Computed values

| compound | symmetry | case | expt. | method | remark | result |
|---|---|---|---|---|---|---|
| Ba2CaAu2 | Immm | - | - | PBE | - | net magnetic moment μ 0.00 μB/atom |
| NbSeCl | R3m | - | - | r²SCAN+rVV10 | - | crystal density 5.49 g/cc; energy above the lowest-energy combination of other phases 16 meV/atom; E_coh 4.92 eV atom⁻¹ |
| RbLiHfTe3 | Pnma | - | - | r2SCAN | - | ΔEf -1.16 eV atom⁻¹ |
| Cd3Ga4MoO12 | Ia-3 | - | - | r2SCAN | - | crystal density 6.38 g/cc; energy above the lowest-energy combination of other phases 69 meV/atom; E_coh 4.53 eV atom⁻¹ |
| calcite-type indium borate | - | - | volume = 10.36 Å³/atom (296 K, diffraction) | B3LYP | - | volume 10.8 Å^3/atom |
| cesium bismuth molybdate | P-3m1 | - | - | r2SCAN | - | clamped-ion dielectric permittivity ε(∞) 3.24; lowest optical phonon frequency at Γ -12 cm^-1; highest phonon frequency at Γ with the non-analytical term correction 967 cm^-1 |
| Ba4AgPbP | P4/mmm | - | - | r2SCAN | - | volume 37.6 Å^3/atom |
| RuPSe | P2_1/c | - | - | r2SCAN | - | mh* along the heaviest direction 2.04 m0; VB1–VB2 splitting at the VBM 0.73 eV; minimum energy separation to the next conduction band for states near the CBM 0.22 eV; smallest separation ΔE_min to the next band for near-edge hole states 0.67 eV; heavier-carrier mean m* 1.29 m0 |
| RaTeCl6 | R-3m | - | - | r²SCAN+rVV10 | - | ΔEf -1.58 eV atom⁻¹ |
| Zr7Sn | P4/mmm | - | - | phonons alone in PBEsol, at 300 K | - | electronic mean free path ℓ at T = 300 K 1.8 nm |
| NiCr2Se2S2 | C2/m | element: Ni | - | PBEsol+U+V (U and V by linear response) | - | maximum atomic moment m_max within PBEsol+U+V 3.20 μ_B |
| CsRbBr6 | R-3m | - | - | r²SCAN with independent particles and HSE06's gap, at 589 nm | - | double refraction at 589 nm (if that is longer than the direct-gap wavelength) 1.233; n at 589 nm (for ħω < direct Eg) 2.15 |
| boron nitride | Immm | - | BN (phase not stated): density = 2.2 g/cm³ (293 K); BN (zincblende, F-43m): cohesive energy = 6.7 eV per atom | r²SCAN+rVV10 | - | crystal density 2.97 g/cc; energy above the lowest-energy combination of other phases 178 meV/atom; E_coh 6.78 eV atom⁻¹ |
| CuPN2 | I-42d | - | - | r2SCAN | - | ΔEf -0.27 eV atom⁻¹ |
| RhSn2 | Fm-3m | - | - | r2SCAN | - | ΔEf -0.41 eV atom⁻¹ |
| Rb4HgAs2 | R-3m | - | - | an independent-particle absorption spectrum (r²SCAN, shifted to HSE06's gap) | by direct transitions alone, 0.80 eV above the indirect gap | threshold energy hν for an absorption coefficient of 1 per micron 1.99 eV |
| Th2PaPt4 | I-42d | - | - | r²SCAN, from the Fermi surface | - | mean intraband plasma frequency 2.10 eV |
| barium zinc orthosilicate | I-4 | - | - | r2SCAN | without LO-TO splitting | highest Γ-point phonon frequency 895 cm^-1 |
| yttrium oxybromide | R-3m | - | - | r2SCAN | - | average electron effective mass 1.24 m0 |
| InGeS3 | R-3 | - | - | r²SCAN+rVV10 | - | volume 22.3 Å^3/atom |
| octalithium stannate | Cm | - | - | HSE06 | - | ΔEf -1.83 eV atom⁻¹ |
| silver indium telluride | Pmc2_1 | - | - | r²SCAN with spin-orbit coupling | - | r2SCAN Rashba coefficient αR at the valence band maximum 0.32 eV Å; valley splitting at the valence band maximum (r2SCAN) 0.000 meV |
| LiSb2Te | P-3m1 | - | - | r2SCAN | - | crystal density 5.88 g/cc; energy above the lowest-energy combination of other phases 335 meV/atom; E_coh 2.37 eV atom⁻¹; total DOS at the Fermi energy 0.41 per eV per atom |
| Ga2SbSeBr | Pmn2_1 | - | - | HSE06 | - | ΔEf -0.58 eV atom⁻¹ |
| RbLiTlAsO4 | Cmc2_1 | - | - | HSE06 | - | computed band gap 4.71 eV |
| Nb3Pd | Pm-3n | - | - | r2SCAN | - | crystal density 9.23 g/cc; energy above the lowest-energy combination of other phases 23 meV/atom; E_coh 6.01 eV atom⁻¹; total DOS at the Fermi energy 1.04 per eV per atom |
| AgInP2Se6 | R3 | - | - | r²SCAN+rVV10 | - | ΔEf -0.31 eV atom⁻¹ |
| Cs2AgGaF6 | Fm-3m | - | - | r²SCAN+rVV10 | - | crystal density 5.57 g/cc; energy above the lowest-energy combination of other phases -34 meV/atom; E_coh 4.06 eV atom⁻¹ |
| PbInI5 | P4/n | - | - | r²SCAN+rVV10 | - | volume 43.3 Å^3/atom |
| Ru3B4 | P6_3/mmc | - | - | r2SCAN | - | ΔEf -0.36 eV atom⁻¹ |
| RbCuS4 | C2/c | - | - | r2SCAN | - | crystal density 3.04 g/cc; energy above the lowest-energy combination of other phases 15 meV/atom; E_coh 3.25 eV atom⁻¹ |
| Li2Ni2Si | I4_1/amd | - | - | r2SCAN | - | volume 12.7 Å^3/atom |